Computed values

Sr$_{2}$RuAlSe$_{6}$ (Fm$\bar{3}$m) by PBEsol+SOC -> D(E) averaged from about 0.2 eV below to about 0.2 eV above E$_{F}$ 0.910 states/eV per atom, maximum spin magnetic moment on a single atom 0.710 Bohr magnetons, largest orbital moment magnitude on any atom 0.007 Bohr magnetons
Sr$_{2}$MnO$_{3}$ (C2/c) by PET-OMat-S (machine-learned potential) (remark: not the ground state) -> V/N 16 A^3/atom
LaAg$_{3}$O$_{4}$ (Pm$\bar{3}$n), on the lattice of LaCu3O4 by hybrid DFT (HSE06) -> calculated energy gap 0.0 eV
SrCaV$_{2}$O$_{7}$ (C2), on the lattice of CaCdV2O7 by r2SCANh -> calculated energy gap 4.7 eV
C$_{4}$H$_{20}$Cl$_{6}$Ir$_{2}$O$_{6}$ (P$\bar{1}$), +3% uniaxial strain along [100] by HSE12 -> calculated E$_{g}$ (direct) 4.313 eV
YI$_{3}$, two-dimensional structure, on the lattice of NpI3 by PBEsol+SOC -> electron affinity (EA) 3.8 eV
AgCuAl$_{4}$ (C2/m) by PET-OMat-S (machine-learned potential) -> V/N 16 A^3/atom
BaCaAl4O8 (Pm) by SCAN -> median of the energy distribution of optical transitions 12.38 eV
NbMo5Ir2 (P-4m2) by DFT-PBEsol -> V/N 15 A^3/atom
RbMoTeO$_{6}$ (P$\bar{3}$1m) by DFT-PBEsol -> V/N 17 A^3/atom
SrPdBr$_{6}$ (R$\bar{3}$) by DFT (LDA) -> formation energy from the elements -1.2 eV atom⁻¹
C$_{13}$H$_{11}$Br$_{2}$N$_{2}$Sb (Cm), at 8 GPa by DFT (r2SCAN) -> distance from N to its farthest first-shell neighbor 1.345 Å
HfNb$_{2}$Si$_{3}$Ge$_{3}$ (C2) by rev-vdW-DF2 -> D(E) averaged from about 0.2 eV below to about 0.2 eV above E$_{F}$ 0.242 states/eV per atom
Mn$_{2}$Au$_{4}$Ni$_{3}$ (C2/m) by DFT (r2SCAN) -> V/N 15 A^3/atom
Zr$_{5}$Se$_{6}$Te$_{4}$ (P$\bar{3}$m1), +0.5% biaxial strain in the (0001) plane by HSE12s+SOC -> calculated energy gap 0.0 eV
Sc2FeIn4Sn2 (I4/mmm) by DFT-PBEsol -> V/N 22 A^3/atom
RbMgCrCl6 (P312), on the lattice of RbMgCrBr6 by SCAN -> maximum spin magnetic moment on a single atom 2.750 Bohr magnetons
monoclinic Gd$_{2}$O$_{3}$ by hybrid DFT (HSE06) -> calculated energy gap 5.2 eV [measured: optical gap = 5.1 eV (roughly, at an unstated temperature, by electron energy-loss spectroscopy, on a thinned polycrystal)]
Ge$_{2}$Sn$_{3}$ZnO$_{6}$ (P4mm) by DFT (r2SCAN) -> directionally averaged hole effective mass (harmonic mean) 1.290 m0
Pd$_{8}$SeS (P$\bar{4}$) by DFT (r2SCAN) -> D(E) averaged from about 0.2 eV below to about 0.2 eV above E$_{F}$ 0.482 states/eV per atom
HfPt$_{2}$Se$_{6}$ (C2/m) by r2SCAN+rVV10 -> V/N 23 A^3/atom
Li$_{4}$CoSn$_{2}$S$_{7}$ (C2) by ωB97X -> net spin moment 0.2 μB per atom
InZnI$_{3}$ (C2/m) by hybrid DFT (HSE06) -> calculated energy gap 3.4 eV
GaSe (P6$_{3}$/mmc) by r2SCAN-L -> V/N 25 A^3/atom [measured: GaSe (P-6m2): volume = 24.14 Å³/atom (diffraction)]
WPd2Pt (I4/mmm), +4.5% biaxial strain in the (001) plane by MACE-MPA-0 (machine-learned potential) -> V/N 16 A^3/atom
Y$_{2}$AuZn (Fm$\bar{3}$m) by rev-vdW-DF2 -> D(E) averaged from about 0.2 eV below to about 0.2 eV above E$_{F}$ 0.734 states/eV per atom, average electron speed at the Fermi level 4.083 10⁵ m/s
Ti$_{3}$GaN$_{2}$ (P6$_{3}$/mmc) by DFT-PBEsol -> lowest ω$_{opt}$(Γ) (< 0 if imaginary) 83.17 cm^-1
Li3VO4 (P2/c), -2% uniaxial strain along [010] by sX-LDA -> calculated E$_{g}$ (direct) 3.903 eV [measured: unstrained Li3VO4 (Pmn21): optical gap = 3.87 eV (single crystal, UV-visible transmission edge)]
Au5Sn (R32) by DFT-PBEsol -> V/N 18 A^3/atom [measured: volume = 17.88 Å³/atom (diffraction)]
LiAlSiGeO$_{6}$ (P2), +1% biaxial strain in the (010) plane, other dimensions held by hybrid DFT (HSE06) -> calculated energy gap 6.2 eV
Ta$_{2}$TiSiC$_{4}$ (P3m1), -1% biaxial strain in the (10-10) plane by DFT (r2SCAN) -> D(E) averaged from about 0.2 eV below to about 0.2 eV above E$_{F}$ 0.430 states/eV per atom, E$_{strained}$ − E$_{unstrained}$ 2.376 meV per atom, mean in-plane stress σ$_{∥}$ (positive = tensile) -3.112 GPa
2H-WTe$_{2}$ by DFT (LDA) -> median of the energy distribution of optical transitions 3.297 eV